Sr2TiO(PO4)2 in Cc by r2SCAN → C11 202 GPa, C12 60.8 GPa, C13 77.0 GPa, C22 233 GPa, C23 65.6 GPa, C33 135 GPa
Mg(H2PO4)2·4H2O in #2 by r2SCAN+rVV10 → effective electron mass at 25° to the b* axis 0.50 m_e, electron mass transverse to that direction 0.51 m_e
NaRhUSe3 in Cmcm by r2SCAN → calculated band gap with SOC 0.00 eV
Zn4InGaO7 in P63/mmc by r2SCAN → mean Bader charge on zinc atoms 1.30 e, mean Bader charge on indium atoms 1.95 e, mean Bader charge on gallium atoms 1.97 e, mean Bader charge on oxygen atoms -1.30 e
HfTe in Pnma by r2SCAN → bulk modulus 97 GPa
CuGd2RbSe4 in #63 by r2SCAN+rVV10 → formation enthalpy -1.74 eV/atom
BaCaO6Pu in #163 by r2SCAN shifted to the HSE06 gap → RI at 589 nm (polarization ⊥ c) 2.18, n_c(589 nm) 2.10
CuSiSr in #194 by r2SCAN → first-neighbor distance r(Cu–Si) 2.36 Å, first-neighbor distance r(Sr–Cu) 3.33 Å
Mo7Ta in #71 by r2SCAN → d_NN(Mo–Mo) 2.70 Å, first-neighbor distance r(Ta–Mo) 2.74 Å
Ac2CdO8Os in #2 by r2SCAN → first-neighbor distance r(Os–O) 1.84 Å, first-neighbor distance r(Cd–O) 2.05 Å, first-neighbor distance r(Ac–O) 2.49 Å
Pd5Pt6Zn in #71 by r2SCAN → L* 88, CIE 1976 a* coordinate 1, CIELAB b* (+ yellow, − blue) 4, C*_ab 4
BaMg2Pd3 in #191 by r2SCAN → number of 5p electrons per barium atom in filled states 6.0, centroid of the occupied Ba 5p PDOS (E_F = 0) -13.87 eV, number of 4d electrons per palladium atom in filled states 9.6, centroid of the occupied Pd 4d PDOS (E_F = 0) -2.91 eV
C5H5Cs in Pnma by r2SCAN+rVV10 → volume per atom 12.2 Å³/atom [experiment: volume = 13.10 Å³/atom (298 K, diffraction)]
C9H10N4O3 in P-1 by r2SCAN+rVV10 → energy above the convex hull 316 meV atom⁻¹, cohesive energy (E_coh) 4.80 eV/atom, ρ 1.57 g/cm^3
VCrRh6 in P-6m2 by r2SCAN → volume per atom 13.4 Å³/atom
AuGe3Sc3 in #12 by r2SCAN → calculated band gap with SOC 0.00 eV